{"compound": "TaWMo2P4", "space_group": "#25", "system": "+1.6% isotropic strain within the (001) plane", "method": "r²SCAN", "volume [Å³ per atom]": 15.1}
{"compound": "Cu2AlGaO4", "space_group": "#164", "method": "GGA-PBE", "density [g/cm³]": 5.534, "mean distance to the nearest neighbour [Å]": 1.899, "lattice constant a [Å]": 2.946, "lattice constant c [Å]": 11.49, "mean distance from the Al site to its 6 nearest neighbours [Å]": 1.950}
{"compound": "InGaSeTe", "system": "2D sheet, in-plane strain: -1.2%, biaxial", "method": "AM05", "remark": "doubtful", "ionization potential [eV]": 4.77}
{"compound": "Ni4GeSi3", "space_group": "#6", "method": "GGA-PBEsol", "lattice constant a [Å]": 5.137, "lattice constant b [Å]": 3.394, "lattice constant c [Å]": 5.570, "density [g/cm³]": 6.696, "mean distance to the nearest neighbour [Å]": 2.278, "β of the conventional cell [°]": 90.06}
{"compound": "LaSb5O12", "space_group": "#166", "system": "under biaxial strain of +2.4% in the (0001) plane, other dimensions fixed", "method": "GGA-PBEsol", "remark": "doubtful", "mean electron mass [electron masses]": 1.45}
{"compound": "GaAlO3", "space_group": "#161", "method": "GGA-PBEsol", "energy of formation [eV per atom]": -2.57}
{"compound": "Sr2ZrNbO6", "space_group": "#123", "method": "SCAN", "remark": "doubtful: it includes the strain energy of another functional's geometry", "energy of formation [eV per atom]": -3.38}
{"compound": "MgTiO3", "space_group": "#12", "system": "+2% isotropic strain within the (001) plane", "method": "MACE-MPA-0+D3(BJ) (machine-learned potential)", "volume [Å³ per atom]": 10.8, "measured": "unstrained MgTiO3 (R-3): volume = 10.25 Å³/atom (diffraction)"}
{"compound": "ScInYGaN4", "space_group": "#10", "system": "uniaxial strain ε = -1.6% along [100]", "method": "GGA-PBEsol", "energy relative to the unstrained cell [meV/atom]": 2.929, "uniaxial stress, positive in tension [GPa]": -4.646}
{"compound": "CdZn3O4", "space_group": "#156", "method": "GGA-PBE", "volume [Å³ per atom]": 13.5}
{"compound": "Mg2ZnCu3", "space_group": "#166", "method": "GGA-PBE", "energy of formation [eV per atom]": -0.16}
{"compound": "27R-SiC", "space_group": "#160", "system": "+2.4% isotropic strain within the (0001) plane", "method": "GGA-PBEsol", "lattice constant a [Å]": 3.154, "lattice constant c [Å]": 67.71, "density [g/cm³]": 3.082, "mean distance to the nearest neighbour [Å]": 1.897, "shortest distance from C to its first shell of neighbours [Å]": 1.894, "longest distance from C to its first shell of neighbours [Å]": 1.922, "measured": "unstrained SiC (27R, R3m): a = 3.073, c = 67.86 Å, density = 3.21 g/cm³"}
{"compound": "W2MoGeSi5", "space_group": "Cm", "method": "GGA-PBE", "energy of formation [eV per atom]": -0.31}
{"compound": "GaSe", "space_group": "#194", "system": "+2% isotropic strain within the (11-20) plane", "method": "MS2", "density of states within about 0.2 eV of the Fermi level [states/eV per atom]": 0.302}
{"compound": "ZrSiC2", "space_group": "#160", "system": "+1.5% isotropic strain within the (0001) plane", "method": "GGA-PBE", "remark": "without LO-TO splitting", "top optical phonon [cm⁻¹]": 741}
{"compound": "KNaSi7", "space_group": "#156", "method": "PET-OMat-S (machine-learned potential)", "shear modulus (Hill average) [GPa]": 17.68, "Young's modulus (Hill average) [GPa]": 45.24, "elastic constant C11 [GPa]": 52.92, "elastic constant C12 [GPa]": 16.07, "elastic constant C13 [GPa]": 26.51, "elastic constant C33 [GPa]": 72.00}